DFT results

Calculations on MgCdZn2O4 [I-4m2] with PBEsol (remark: doubtful: the gap is so narrow that the bands may be inverted) yield a hole mass (harmonic mean over directions) of 0.683 m_e.
With r²SCAN, we obtain for AuZn2Ga [P4/mmm] a lattice constant a of 3.512 Å, a lattice constant c of 5.184 Å, a density of 10.32 g/cm³ and a mean distance to the nearest neighbour of 2.587 Å.
With rigid-ion Morse (force field), we obtain for ordered Sn₀.₅Ge₀.₅O₂ [#65] (biaxially strained by -1.2% in the (100) plane) an energy relative to the unstrained cell of 4.711 meV/atom and a mean in-plane stress, positive in tension of -6.045 GPa.
Calculations on Ge₂TaTi₂V [#71] with SG4 yield a density of states within about 0.2 eV of the Fermi level of 0.551 states/eV per atom.
Calculations on BaBr₆LaNa [#143] with r²SCAN yield a formation energy of -2.39 eV/atom.
Calculations on SrPbGe2O6 [Fm-3m] (-0.75% uniaxial strain along [111]) with SevenNet-0 (machine-learned potential) yield an energy relative to the unstrained cell of 0.594 meV/atom and a uniaxial stress, positive in tension of -2.181 GPa.
Calculations on Co₂NiSi₅Ti [#156] (+0.8% [112̄0] uniaxial strain) with PBEsol yield a density of states within about 0.2 eV of the Fermi level of 0.419 states/eV per atom, an energy relative to the unstrained cell of 0.534 meV/atom and a uniaxial stress, positive in tension of 1.613 GPa.
With r²SCAN, we obtain for cubic SrTiO3 [Pm-3m] (+1.5% shear strain between [001] and [110]) (remark: doubtful) a hole mass (harmonic mean over directions) of 1.151 m_e.
With LDA, we obtain for ClGeH₃ [#36] (+2% (001) biaxial strain, out-of-plane dimension fixed) (remark: doubtful) a hole mass (harmonic mean over directions) of 1.616 m_e.
Calculations on B₄Fe₃Mn [#8] with r²SCAN yield a volume of 8.2 Å³/atom.
With B3LYP, we obtain for LaO₄Ta [#36] a calculated smallest direct gap of 5.289 eV.
With r²SCAN, we obtain for Ge₃MoV₄ [#140] a density of 7.672 g/cm³, a mean distance to the nearest neighbour of 2.490 Å, a lattice constant a of 9.554 Å, a lattice constant c of 4.909 Å and a mean distance from the V site to its 15 nearest neighbours of 2.867 Å.
Calculations on AuNi₉Sn₂ [#164] with HSE12s yield a calculated band gap of 0.00 eV.
Calculations on LuPt2Al2 [P4/nmm] (on the lattice of LaPt2Al2) with PBEsol (remark: doubtful) yield a density of states within about 0.2 eV of the Fermi level of 0.658 states/eV per atom.
With HSE06, we obtain for Hf2SiGeO8 [I-4m2] a calculated smallest direct gap of 6.968 eV.
Calculations on Cu₄GaY₅ [#123] with PET-MAD-S 1.6 (machine-learned potential) yield a volume of 21.1 Å³/atom.
Calculations on BaBi [P-6m2] with PET-MAD-S 1.6 (machine-learned potential) (remark: doubtful) yield a bulk modulus of 29 GPa.
Calculations on ordered In₀.₆Ga₀.₄P [#123] with r²SCAN yield a formation energy of 0.08 eV/atom.
Calculations on ordered AlP₀.₄Sb₀.₆ [#44] with SCAN (remark: doubtful: it includes the strain energy of another functional's geometry) yield a formation energy of -0.37 eV/atom.
With PBEsol, we obtain for Co₃Mo [#187] a volume of 11.7 Å³/atom. Experimentally, Co3Mo (P63/mmc) has a volume of 11.69 Å³/atom (diffraction).
With LDA, we obtain for ScZn3AlO6 [R3m] (at 3 GPa) an electron effective mass of 0.34 m_e.
With r²SCAN, we obtain for AlFe₂Ir₂SnTi₂ [#115] (uniaxial ε_[110] = -3%, ε_⊥ = 0) a magnetic moment of 0.13 μB/atom.
With SevenNet-0 (machine-learned potential), we obtain for Co₅FeGa₂ [#139] (+2% [100] uniaxial strain) a volume of 11.8 Å³/atom.
Calculations on Br₃Nd [#63] with r2SCAN+D3(BJ) yield a volume of 29.7 Å³/atom.
Calculations on Sr2NiO3Br [P4/nmm] (on the lattice of Sr2NiO3Cl) with PBEsol+DMFT yield a largest lasting moment of a d shell in the paramagnet of 0.885 μB, a largest instantaneous moment of a d shell of 1.439 μB and a mass enhancement of the quasiparticles of 2.684.
With PET-OMAD-S (machine-learned potential), we obtain for AgIn [Pm-3m] a formation energy of 0.04 eV/atom.
Calculations on BaCuGaPd [#160] with LDA (remark: doubtful) yield a mean Fermi velocity of 4.766 10⁵ m/s.
Calculations on Dy3Ag3Si2Ge [P-62m] with PET-OMat-S (machine-learned potential) yield a bulk modulus of 86 GPa.
With PBE, we obtain for Ni₂Sc₃Si₃ [#63] a lattice constant a of 3.974 Å, a lattice constant b of 9.697 Å and a lattice constant c of 13.09 Å. Experimentally, it has a = 3.981, b = 9.688, c = 13.111 Å (diffraction, on the paper's own axes).
With HSE06+D3(BJ), we obtain for ordered Cu₂Hf₀.₅Zr₀.₅Se₃ [#6] (-1.6% [010] uniaxial strain) a calculated band gap of 0.93 eV.
Calculations on MoNi₄V [#59] with vdW-DF-cx yield a density of states within about 0.4 eV of the Fermi level of 0.781 states/eV per atom.
With PET-OMat-S (machine-learned potential), we obtain for InK₂O₄Sc [#187] (biaxially strained by +2% in the (0001) plane) a volume of 15.0 Å³/atom.